| compound | space group | case | theory | remark | result | experiment |
|---|---|---|---|---|---|---|
| MnZnTe2 | R3m | - | GGA-PBE | not the ground state | max. atomic spin moment ms 4.133 Bohr magnetons | - |
| SnSiC₂ | P4̄m2 | ε_biax = +3% in the (110) plane, all other strains zero | GGA-PBEsol | without LO-TO splitting | highest optical phonon frequency at Γ 657 1/cm | - |
| calcite-type zinc carbonate | - | biaxial ε∥ = -1%, (101̄0) plane | HSE06@PBE | - | calculated minimum vertical band gap 6.669 eV | - |
| In5Al3N8 | Cmm2 | - | PET-MAD-S 1.6 (machine-learned potential) | - | volume per atom 13 Å3/atom | - |
| Co₃Hf₃Ge₂Si | P6̄ | - | RPBE | - | average DOS within approximately ±0.2 eV of the Fermi level 0.604 states/eV per atom; spin polarization near the Fermi level 12.36 %; max. atomic spin moment ms 0.471 Bohr magnetons | - |
| CrTiCAs | R3m | - | SevenNet-l3i5 (machine-learned potential) | - | Hill shear modulus 63.23 GPa; Young's modulus (Voigt–Reuss–Hill average) 169.3 GPa; frequency of the highest optical mode at Γ in the computed cell 709.2 1/cm; Hill-averaged Poisson ratio 0.339; aggregate compressional wave velocity VP 6.402 km s⁻¹; vt (polycrystal) 3.159 km s⁻¹ | - |
| GeBiInS₄ | - | free-standing 2D crystal | r2SCAN meta-GGA | - | calculated energy band gap 0.7 eV | - |
| CoTi | Pm3̄m | biaxial ε∥ = -3%, (001) plane | DFT-LDA | not the ground state; doubtful | magnetization M 0.0 μ_B/atom | - |
| MgZnSi2O6 | Cm | +1% biaxial strain in the (100) plane | rigid-ion Morse (force field) | - | energy relative to the unstrained structure 1.776 meV atom⁻¹; avg. in-plane stress (+ = tension) 2.832 GPa | - |
| ZnMgO₂ | I4₁/amd | uniaxial strain ∥ [100]: +1% | GGA-PBE | - | calculated energy band gap 2.0 eV | ZnMgO2 (alloy, P63mc): band gap 4.5 eV (film) |
| InZn₈Y₂Sc | Pmm2 | - | GGA-PBE | - | E_f -0.3 eV atom⁻¹ | - |
| LaAu₃SiAl | P2/m | uniaxial strain ∥ [100]: -4.5% | GGA-PBEsol | - | average DOS within approximately ±0.2 eV of the Fermi level 0.353 states/eV per atom; energy relative to the unstrained structure 17.52 meV atom⁻¹; uniaxial normal stress (compression negative) -6.719 GPa | - |
| Nb | Im-3m | - | GGA-PBE | - | volume per atom 18 Å3/atom | volume 17.98 Å³/atom (diffraction) |
| Co₂K₁₄O₉ | P3̄ | - | PBE+U | - | volume per atom 21 Å3/atom | - |
| GaBi₂ScO₆ | R3 | uniaxial strain ∥ [0001]: -1.5% | GGA-PBE | - | energy relative to the unstrained structure 1.247 meV atom⁻¹; uniaxial normal stress (compression negative) -1.996 GPa | - |
| Mo6IrAu | Pm-3 | +3% biaxial strain in the (110) plane, other dimensions held | rev-vdW-DF2 | - | average DOS within approximately ±0.2 eV of the Fermi level 1.135 states/eV per atom | - |
| InAl2P2As | P3m1 | - | DFT-LDA | - | B0 77 GPa | - |
| HfZr2Ti2N5 | Immm | -1% biaxial strain in the (001) plane | GGA-PBEsol | - | calculated energy band gap 0.0 eV | - |
| Sr2TaSnO6 | P4/mmm | at 1.5 GPa | GGA-PBE | - | a 4.121 Å; unit-cell edge length c 8.311 Å; mass per unit volume 6.717 g/cm3; mean distance to the closest neighbouring atom 2.195 Å; minimum first-shell coordination distance d_min of O 1.961 Å; longest O–neighbour distance in the first coordination sphere 2.195 Å | - |
| HgCd₂Te₃ | I4̄m2 | ε_biax = -2.4% in the (001) plane, all other strains zero | GGA-PBEsol | doubtful: the gap is so narrow that the bands may be inverted | conduction-band effective mass 0.02 mₑ | - |
| tantalum phosphide (TaP) | P6̄m2 | - | GGA-PBEsol | - | ρ × λ parallel to the c axis 39.71 10⁻¹⁶ Ω m² | - |
| PZT 50/50 (Pb₂ZrTiO₆) | Pmm2 | - | MACE-MPA-0 (machine-learned potential) | doubtful: it relaxed to a cell whose proportions differ from the given one's by over 8% | volume per atom 15 Å3/atom | - |
| Al₃CuAg₃Pt | P4mm | - | GGA-PBE | - | mass per unit volume 8.671 g/cm3; mean distance to the closest neighbouring atom 2.690 Å; a 3.199 Å; unit-cell edge length c 12.41 Å; ⟨d⟩ from the Ag site to its 14 NNs 2.952 Å | - |
| BiGaPt₆ | P4/mmm | - | PET-OMAD-S (machine-learned potential) | - | B0 197 GPa | - |
| titanium tribromide (TiBr₃) | - | free-standing 2D crystal, +0.75% uniaxial strain along the shortest lattice vector | GGA-PBEsol | - | calculated energy band gap 0.0 eV | - |
| nickel oxide (NiO) | R3̄m | - | TPSS | - | max. atomic spin moment ms 1.414 Bohr magnetons | ordered moment 2 μB (rhombohedral, for Ni, neutron diffraction) |
| BST50 (BaSrTi₂O₆) | P4/mmm | uniaxially strained by +1.5% along [001], zero transverse strain | rigid-ion Morse (force field) | - | energy relative to the unstrained structure 1.957 meV atom⁻¹; uniaxial normal stress (compression negative) 3.286 GPa | - |
| Mo2SSe2Te | P3m1 | P3m1 order with 4% unlike pairs | SCAN | - | calculated energy band gap 0.2 eV | - |
| NiCoSi₂ | Pmn2₁ | - | DFT-LDA | - | average DOS within approximately ±0.2 eV of the Fermi level 0.328 states/eV per atom | - |
| GaAl5As6 | Pmm2 | - | PET-OMat-S+D3(BJ) (machine-learned potential) | - | volume per atom 23 Å3/atom | - |
| zinc metatitanate (ZnTiO₃) | R3̄c | - | GGA-PBEsol | - | hole effective mass (harmonic mean over directions) 1.333 mₑ | - |
| Zn₅Hg₃S₈ | P3m1 | ε_biax = +3% in the (0001) plane, all other strains zero | GGA-PBE | - | mean distance to the closest neighbouring atom 2.429 Å; minimum first-shell coordination distance d_min of Hg 2.585 Å; longest Hg–neighbour distance in the first coordination sphere 2.595 Å | - |